First-principles data

| compound | symmetry | system | theory | result | experimental value |
|---|---|---|---|---|---|
| Ir5La2B2 | R-3m | - | DFT-r2SCAN | heat of formation -0.8 eV per atom | - |
| MnNi2F6 | P-42_1m | - | r2SCAN+U | total magnetic moment per atom 0.0 μB/atom | - |
| AuLi3S2 | Ibam | - | r2SCAN+rVV10 | calculated band gap 2.3 eV | - |
| MgAsN | Pnma | - | DFT-r2SCAN | mass per unit volume 3.88 g/cm^3; formation energy with respect to competing phases 95 meV/atom; cohesive energy (E_coh) 3.62 eV per atom | - |
| ReTi4 | I4/m | - | DFT-PBE | K0 134 GPa | - |
| strontium silicofluoride | F-43m | - | DFT-PBE | calculated smallest direct gap 7.58 eV | - |
| CdMgS2 | Pmc2_1 | - | HSEsol | calculated band gap 3.2 eV | - |
| zinc-blende gallium monophosphide | F-43m | - | DFT-HSE06 | calculated band gap 2.3 eV | band gap 2.25 eV (zincblende, indirect) |
| Ti15N2 | P-1 | - | DFT-r2SCAN | mass per unit volume 4.63 g/cm^3; formation energy with respect to competing phases 26 meV/atom; cohesive energy (E_coh) 5.19 eV per atom; Fermi-level density of states 0.75 per eV per atom | - |
| CrNiF5 | Immm | - | r2SCAN+U | mass per unit volume 3.90 g/cm^3 | - |
| V3Li5O8 | F222 | - | r2SCAN+rVV10 | total magnetic moment per atom 0.1 μB/atom | - |
| mercuric tungstate | I4_1/a | - | DFT-HSE06 | calculated band gap 3.5 eV | - |
| Be2Fe(PO4)2 | C2 | - | r2SCAN+U | volume per atom 10 Å³ per atom | - |
| Cr2ScF7 | C2/m | - | r2SCAN+U | volume per atom 15 Å³ per atom | - |
| MoFe2Li2O5 | P-1 | - | r2SCAN+U | heat of formation -1.9 eV per atom | - |
| SnAg2Te2 | P-3m1 | - | r2SCAN+rVV10 | total magnetic moment per atom 0.0 μB/atom | - |
| NiCuCs2O4 | P4_2/m | - | r2SCAN+U | mass per unit volume 5.37 g/cm^3; formation energy with respect to competing phases 225 meV/atom | - |
| AlK3As2O6 | P-3m1 | - | DFT-r2SCAN | mass per unit volume 3.63 g/cm^3; formation energy with respect to competing phases 94 meV/atom; cohesive energy (E_coh) 4.38 eV per atom | - |
| AgAs | P2_12_12_1 | - | r2SCAN+rVV10 | volume per atom 21 Å³ per atom | - |
| vanadium phosphorus triselenide | C2/m | - | r2SCAN+rVV10 | volume per atom 22 Å³ per atom | - |
| CaFrI3 | Cmcm | - | DFT-HSE06 | calculated band gap 4.5 eV | - |
| NaGaS2 | Pna21 | - | DFT-PBE | mass per unit volume 2.70 g/cm^3; formation energy with respect to competing phases 7 meV/atom; cohesive energy (E_coh) 3.42 eV per atom | - |
| TiMgB | P6_3/mmc | non-spin-polarized | DFT-r2SCAN | shear elastic modulus 59 GPa; Young's modulus of elasticity 149 GPa | - |
| chromic arsenate | P2_1/c | - | PBE+U | heat of formation -1.9 eV per atom | CrAsO4 (phase not stated): formation enthalpy -1062.1 kJ/mol, or -1.8347 eV/atom (298.15 K) |
| ScAlO3 | R-3c | - | DFT-PBE | heat of formation -3.1 eV per atom | - |
| Na4CoO4 | P-1 | - | DFT-r2SCAN | volume per atom 13 Å³ per atom | - |
| yttrium hafnate | Cmmm | - | DFT-HSE06 | calculated band gap 3.5 eV | - |
| Sr2BC3N3 | P-1 | - | DFT-r2SCAN | heat of formation -0.4 eV per atom | - |
| Mn2Ca5O7 | R-3m | - | r2SCAN+U | highest magnetic moment on any atom 4.31 μ_B; net magnetization 0.00 T; energy of the lowest non-ferromagnetic order relative to the ferromagnetic state -38 meV per magnetic atom | - |
| BaWON2 | Amm2 | - | DFT-HSE06 | calculated smallest direct gap 3.52 eV | - |
| Cr3Na4F12 | P4_2/n | - | r2SCAN+U | calculated smallest direct gap 2.79 eV | - |
| monoclinic double perovskite CoPb2TeO6 | P2_1/c | - | r2SCAN+U | highest magnetic moment on any atom 2.63 μ_B; net magnetization 0.00 T; energy of the lowest non-ferromagnetic order relative to the ferromagnetic state -14 meV per magnetic atom | ordered moment 2.43 μB (monoclinic ordered double perovskite, for Co, 5 K, neutron powder diffraction) |